r²SCAN0 predicts that MgGe2S2Se (Immm) has a calculated Eg^dir of 1.931 eV.
HISS predicts that Cu2SnS3 (Cc) (under an applied pressure of 9 GPa) has a calculated Eg^dir of 1.585 eV.
Measurements on Cu2ZnGeSe4 (I-4) find a band gap of 1.38 eV (powder, diffuse reflectance). HSE06 gives kesterite Cu2ZnGeSe4 a calculated Eg^dir of 1.049 eV.
GW (G0W0 from HSE06) predicts that CaCdPH (P6_3mc) has a calculated Eg^dir of 2.702 eV.